Compound & Symmetry & measured & Theory & Atomic volume [Å^3/atom] \\
\hline
L10 VPt & - & volume 14.08 Å³/atom (diffraction) & OFR2 & 13.9 \\
YSc5N6 & P-3m1 & - & PET-MAD-S 1.6 (machine-learned potential) & 11.8 \\